CdN$_3$ [P2$_1$/c, no. 14] | HSE03 | calculated smallest direct gap: 2.195 eV
Zn$_3$In$_2$Se$_6$ [R3, no. 146], +1.5% uniaxial deformation along [11$\bar{2}$0] | HSE12 | calculated smallest direct gap: 2.196 eV
Cu$_2$ZnSiS$_4$ [Pmn2$_1$, no. 31], +4.5% uniaxial deformation along [010] | HSE | calculated smallest direct gap: 2.744 eV [observed: unstrained Cu2ZnSiS4 (wurtz-stannite, Pmn21): smallest direct gap = 3.48 eV (single crystal, E parallel to c, extrapolated to 0 K, piezoreflectance)]
SrPb$_2$SnTe$_3$S [Pm, no. 6], +2% [100] uniaxial strain, lateral dimensions fixed | vdW-DF2 | calculated smallest direct gap: 1.126 eV
RbVN$_2$ [Fd$\bar{3}$m, no. 227], constrained to the CsVN$_2$ lattice | GGA-PBEsol | calculated smallest direct gap: 0.547 eV
AuTaBr$_6$ [R$\bar{3}$, no. 148], at a pressure of 8 GPa | RS-DDH | calculated smallest direct gap: 1.332 eV
B$_2$PAs [P3m1, no. 156], under biaxial strain of +2.4% in the (0001) plane | GW (G0W0@PBE) | calculated smallest direct gap: 2.744 eV
Cs$_2$BaPb$_2$Te$_4$ [C2/m, no. 12], +1.2% shear, axes [001] and [010] | HSE | calculated smallest direct gap: 1.430 eV | hole conductivity effective mass (directional harmonic mean): 0.958 mₑ | strain energy per atom: 0.113 meV atom⁻¹ | τ: 0.067 GPa
K4Li2AlGaP4 [I222], at 2 GPa | HSE | calculated smallest direct gap: 2.779 eV
cubic perovskite SrTiO$_3$, under biaxial strain of +1.2% in the (111) plane | HSE | calculated smallest direct gap: 3.571 eV [observed: unstrained SrTiO3 (cubic perovskite, Pm-3m): smallest direct gap = 3.75 eV (Γ-Γ)]
SrPbW2O8 [I-4] | HSE | calculated smallest direct gap: 5.231 eV | hole conductivity effective mass (directional harmonic mean): 2.171 mₑ
tetragonal BiOI [P4/nmm] | HSE06+D3(BJ) | calculated smallest direct gap: 2.655 eV [observed: smallest direct gap = 1.94 eV (298 K, optical absorption)]
ZrTi3Se12 [Cm] | HSE06+D3 | calculated smallest direct gap: 0.900 eV
AgGaSnSe4 [Imma] | MVS | calculated smallest direct gap: 1.009 eV
Lu$_3$NbO$_7$ [Cmcm, no. 63] | GGA-PBEsol | calculated smallest direct gap: 2.771 eV [observed: Lu3NbO7 (alloy, Fm-3m): band gap = 3.8 eV (absorption edge in optical transmission)]
Sr$_3$Ta$_2$O$_8$ [R$\bar{3}$m, no. 166] | HSE06@PBE | calculated smallest direct gap: 5.737 eV